HISS gives hexagonal Mn3Ge in #194 (-2.25% uniaxial strain along [0001]) (remark: doubtful) an atomic volume of 17 Å³/atom. DFT-PBEsol gives rhombohedral alite (Ca3SiO5) (-3.6% biaxial strain in the (10-10) plane) a unit-cell edge length c of 24.16 Å, a crystallographic density Dx of 3.273 g/cm^3, an average distance from each atom to its closest neighbor of 1.916 Å, a shortest Ca–X distance (X in the first shell) of 2.241 Å, a longest Ca bond length in the first coordination shell of 2.536 Å and a relative change in the (10-10) interplanar spacing of 2.816 %. In experiments on unstrained Ca3SiO5 (hatrurite, R3m), a = 7.15, c = 25.56 Å. In experiments on unstrained Ca3SiO5 (hexagonal, R3m), the density is 3.224 g/cm³. HISS predicts that chalcopyrite CdGeP2 (-3% biaxial strain in the (110) plane) has an atomic volume of 21 Å³/atom. In the lab, unstrained CdGeP2 (I-42d) shows a volume of 22.15 Å³/atom (diffraction). r²SCAN-L gives Pt6TiZn in #123 an atomic volume of 15 Å³/atom. MACE-MPA-0 (machine-learned potential) gives PtZrGe in #189 a formation energy per atom of -0.9 eV per atom. DFT (r2SCAN) gives HgZrS2 in #166 a calculated Eg^dir of 0.483 eV. DFT-PBEsol predicts that AgBS2 in #12 has an atomic volume of 17 Å³/atom. HSEsol+SOC gives NbGe2 in #70 an atomic volume of 16 Å³/atom. hybrid DFT (HSE06) gives AlInLi2SeS3 in #1 (remark: without LO-TO splitting) a highest-frequency Γ mode without LO–TO splitting of 432 cm⁻¹. DFT-PBEsol gives Sr2IrRuFe2Sn4 in C222 an atomic volume of 22 Å³/atom. DFT-PBEsol gives CaPbF6 in R-3 (remark: doubtful: it relaxed to a cell whose proportions differ from the given one's by over 8%) an elastic stiffness constant C13 of 7.46 GPa, an elastic stiffness constant C33 of 29.04 GPa, an elastic stiffness constant C44 of 18.18 GPa, a νH of -0.010, a longitudinal wave speed cL in a polycrystal of 2.316 km/s and a transverse sound velocity vt of the polycrystalline aggregate of 1.646 km/s. DFT-PBEsol gives RhCuLaGe2 in #119 an elastic stiffness constant C33 of 159.4 GPa, an elastic stiffness constant C44 of 48.87 GPa, a directionally averaged bare plasma frequency of 4.458 eV, an intraband plasma frequency ωp (E ∥ ab) of 3.858 eV, an unscreened plasma frequency along c of 5.464 eV and a direction-averaged ρλ of 12.20 10⁻¹⁶ Ω m². DFT (r2SCAN) gives LaPdIn2 in Fm-3m (remark: doubtful: the cell and its end members may not have kept one structure) an energy relative to the composition-weighted average of PdIn and LaIn in their Pm-3m forms of 87.82 meV atom⁻¹. BEEF-vdW predicts that SnGe3Si6 in Imm2 has a minimum optical phonon frequency ω_min at the Γ point (imaginary modes negative) of 50.37 cm⁻¹. r²SCAN+D3(BJ) gives Ir4P4Te3S in #146 (-3% biaxial strain in the (0001) plane) a calculated VBM–CBM gap of 0.9 eV. hybrid DFT (HSE06) gives Al2ScN3 in #187 (+1.5% uniaxial strain along [1-100], other dimensions held) a calculated Eg^dir of 3.617 eV, a ΔE vs. the undeformed cell of 2.292 meV atom⁻¹ and a uniaxial stress (tension positive) of 4.290 GPa. optB88-vdW gives PbRhMnTi in #216 an atomic volume of 16 Å³/atom. r²SCAN+rVV10 predicts that HfCrAs2 in #164 has a formation energy per atom of -0.8 eV per atom. SevenNet-0 (machine-learned potential) predicts that Al3Co in #63 has a minimum optical phonon frequency ω_min at the Γ point (imaginary modes negative) of 100.6 cm⁻¹. PBEsol on HSE06 bands + spin-orbit coupling predicts that SnCaSe2 in #166 has a μn (directional avg., T = 300 K) of 131.3 cm²/Vs, an in-plane (basal) electron mobility at 300 K of 152.6 cm²/Vs, a μe,∥c (300 K) of 88.66 cm²/Vs, a 300 K hole mobility μp, avg. over crystal directions of 101.7 cm²/Vs, a μh (⊥ c, 300 K) of 92.47 cm²/Vs and a mobility of holes in the c direction at 300 K of 120.0 cm²/Vs. MACE-MPA-0 (machine-learned potential) predicts that HgBeS2 in #122 has a bulk modulus B of 64 GPa. hybrid DFT (HSE06) predicts that TiGaSb in P4/nmm has a formation energy per atom of -0.3 eV per atom. DFT (r2SCAN) gives Na2RbCsSeTe in #99 an atomic volume of 36 Å³/atom. vdW-DF3-opt2 gives Nb5TaAs2P4 in #44 (remark: doubtful: it includes the strain energy of another functional's geometry) a formation energy per atom of -0.9 eV per atom. DFT-PBEsol gives Rb3OI in #221 an atomic volume of 34 Å³/atom. DFT (r2SCAN) predicts that Be4Mg2SeS5 in #1 has a formation energy per atom of -1.3 eV per atom. DFT-PBEsol predicts that Ag3InGa2Te6 in C2 has a Hill-averaged shear modulus GH of 15.11 GPa, a Hill Young's modulus EH of 40.97 GPa, a maximum zone-centre vibrational frequency of the computational cell of 207.6 cm⁻¹, an energy relative to the composition-weighted average of AgGaTe2 and AgInTe2 in their P-4m2 forms of -0.932 meV atom⁻¹, a νH of 0.356 and a longitudinal wave speed cL in a polycrystal of 3.348 km/s. DD-RSH-CAM predicts that SrCaAg2Cl6 in #146 has a calculated VBM–CBM gap of 6.1 eV. DFT (r2SCAN) predicts that La4O2TeS3 in Cm has a calculated VBM–CBM gap of 1.3 eV. hybrid DFT (HSE06) gives Sc4CaSrO8 in #216 (+0.75% biaxial strain in the (110) plane) a calculated VBM–CBM gap of 5.4 eV. DFT (LDA) predicts that IBrCl2 in P-1 (at 2 GPa) has a minimum optical phonon frequency ω_min at the Γ point (imaginary modes negative) of 47.54 cm⁻¹. DFT (r2SCAN) gives Ga2ZnNiLa in #119 a minimum optical phonon frequency ω_min at the Γ point (imaginary modes negative) of 39.06 cm⁻¹.